| Crystal | Space group | System | Method | Remark | Formation enthalpy [eV/atom] | measured |
|---|---|---|---|---|---|---|
| SnGe2Te2Se | P1 | - | DFT (LDA) | doubtful: it includes the strain energy of another functional's geometry | -0.19 | - |
| ZrC | R-3m | - | PET-OMAD-S (machine-learned potential) | - | 0.19 | ZrC (Fm-3m): formation enthalpy = -0.995 eV/atom |
| CdGeSe2 | P4mm | - | r2SCAN+rVV10 | - | -0.09 | - |
| Ge2TiO6 | I4/mmm | - | DFT-PBEsol | - | -1.71 | - |
| Sn3Si | R3m | - | DFT-PBE | - | 0.12 | - |
| MoSn3S8 | R-3m | - | rev-vdW-DF2 | doubtful: it includes the strain energy of another functional's geometry | -0.49 | - |
| Pb2HfNbO6 | P4mm | - | RPBE | doubtful: it includes the strain energy of another functional's geometry | -2.22 | - |
| LaYO3 (lanthanum yttrium oxide) | P3m1 | - | DFT-r2SCAN | - | -3.73 | - |
| LiAg7O4 | C2/m | - | DFT-PBEsol | - | -0.31 | - |
| WP (tungsten phosphide) | P6_3mc | - | DFT-r2SCAN | - | 0.15 | - |
| HfTiO4 (hafnium titanate) | I4_1/a | - | RPBE | doubtful: it includes the strain energy of another functional's geometry | -3.12 | HfTiO4 (orthorhombic alpha-PbO2 type, disordered, Pbcn): formation enthalpy = -2034 kJ/mol (powder, 298 K, oxide-melt solution calorimetry with tabulated oxide enthalpies) |
| ZrTiSe4 | P-4m2 | - | DFT-PBE | - | -0.91 | - |
| Zr5TiN6 | C2/m | - | r2SCAN+rVV10 | doubtful: it includes the strain energy of another functional's geometry | -2.03 | - |
| breithauptite (nickel antimonide) | - | - | DFT-r2SCAN | doubtful: it includes the strain energy of another functional's geometry | -0.27 | formation enthalpy = -20 kcal/mol (298 K) |
| ScB2Sb3 | P-6m2 | - | PBE+D3(BJ) | - | 0.46 | - |
| CaPd2Cd | Fm-3m | - | DFT-r2SCAN | - | -0.57 | - |
| SiSn | R3m | - | DFT-PBE | - | 0.18 | - |
| TiNbGe2Si2 | F222 | - | PET-OMAD-S (machine-learned potential) | - | -0.56 | - |
| SrSn2Si2 | P-3m1 | - | DFT-PBE | - | -0.11 | - |
| HfTiSi4 | F222 | - | SCAN | doubtful: it includes the strain energy of another functional's geometry | -0.47 | - |
| CaAl2ZrO6 | P4/mmm | - | DFT-PBEsol | - | -3.03 | - |
| TiNb | R-3m | - | DFT (LDA) | doubtful: it includes the strain energy of another functional's geometry | 0.19 | - |
| BiP3Se2Te4 | Imm2 | - | revPBE | - | 0.21 | - |
| PbRu2HfO6 | P4/mmm | - | DFT-r2SCAN | - | -1.33 | - |
| NbTaAl10 | P312 | - | DFT-PBE | - | -0.18 | - |
| NaMn2InTe4 | I-42m | - | DFT-PBEsol | doubtful: it includes the strain energy of another functional's geometry | -0.21 | - |
| Mg14CdSb | P-6m2 | - | DFT-PBE | - | -0.05 | - |
| Sc4YAlN6 | C2 | - | DFT (LDA) | doubtful: it includes the strain energy of another functional's geometry | -2.10 | - |
| CdZnO2 | R3m | - | SevenNet-0 (machine-learned potential) | - | -1.21 | - |
| RbLi3O2 | P-3m1 | - | PBE+D3 | doubtful: it includes the strain energy of another functional's geometry | -1.41 | - |
| Sn3S2Se4 | C2/m | C2/m order with 56% unlike pairs | DFT (LDA) | doubtful: it includes the strain energy of another functional's geometry | -0.39 | - |
| TaRePb2Si2 | C2/m | - | DFT-PBE | doubtful: it includes the strain energy of another functional's geometry | 0.53 | - |